Calculated properties

[MACE-MPA-0 (machine-learned potential)] Ba3Zn2Sb4 [C2/m]: G_Hill = 16.17 GPa, VRH-averaged elastic modulus E = 40.12 GPa, isotropic Poisson ratio (VRH) = 0.241, vL (polycrystal) = 2.922 km/s, shear sound speed (polycrystalline) = 1.708 km/s, Debye characteristic temperature from elastic data = 173.6 K
[r²SCAN] In2SnS [I-42d] (remark: without LO-TO splitting): ω_max(Γ) = 224 1/cm
[r²SCAN] ScAlB4 [P6/mmm], 1 + 1 superlattice: ΔEf = -0.49 eV atom⁻¹
[PBEsol] ordered Ba0.25Sr0.5Ca0.25S [P2/m]: ΔEf = -2.16 eV atom⁻¹
[SevenNet-l3i5 (machine-learned potential)] RuPd2NiGe2 [P-4m2]: ΔEf = -0.35 eV atom⁻¹
[BEEF-vdW] chalcopyrite MgSiP2, at 0.5 GPa: computed electronic band gap = 1.57 eV; vs experiment: MgSiP2 (chalcopyrite, I-42d) at ambient pressure: band gap 2.03 eV
[HSE06] InB3P4 [Cm]: ΔEf = -0.09 eV atom⁻¹
[PBEsol] Mg3PbSe4 [Pmmm]: me* = 0.29 m_e
[rVV10] CuAlCOCl4 [P-1]: ΔEf = -1.24 eV atom⁻¹
[r²SCAN+rVV10] NiPtF6 [R-3], +0.75% biaxial strain in the (10-10) plane: net spin moment = 0.25 μB per atom; vs experiment: unstrained NiPtF6 (LiSbF6 type, R-3): saturation moment per atom 0.136 μB (4.2 K, magnetization vs 1/H)
[WC] LaAgPb [P6_3mc]: mean density of states in a window of roughly ±0.2 eV centred on EF = 0.194 states/eV per atom
[r²SCAN] AlIn2As3 [P6_322]: mass per unit volume = 6.143 g cm⁻³, avg. NN distance rNN = 2.775 Å, length of lattice vector a = 6.768 Å, cell parameter along the c axis = 6.560 Å, mean nearest-neighbour (NN) distance of aluminum for a coordination number of 6 = 2.760 Å, mean nearest-neighbour (NN) distance of indium for a coordination number of 6 = 2.805 Å
[LDA] HP1-SiS2: average volume per atom = 21.3 Å³ per atom; vs experiment: SiS2 (I-42d): volume 21.34 Å³/atom (diffraction)
[LDA (VWN)] BaAgCu [P-6m2]: mean density of states in a window of roughly ±0.2 eV centred on EF = 0.439 states/eV per atom, average band velocity magnitude at EF = 5.355 10⁵ m/s
[PBEsol] ordered GaP0.2As0.2Sb0.6 [R3m], +1.6% biaxial strain in the (10-10) plane: lowest zone-center optical phonon frequency (negative if imaginary) = 34.54 1/cm
[LAK] PtSbSe [Pmn2_1]: computed electronic band gap = 0.00 eV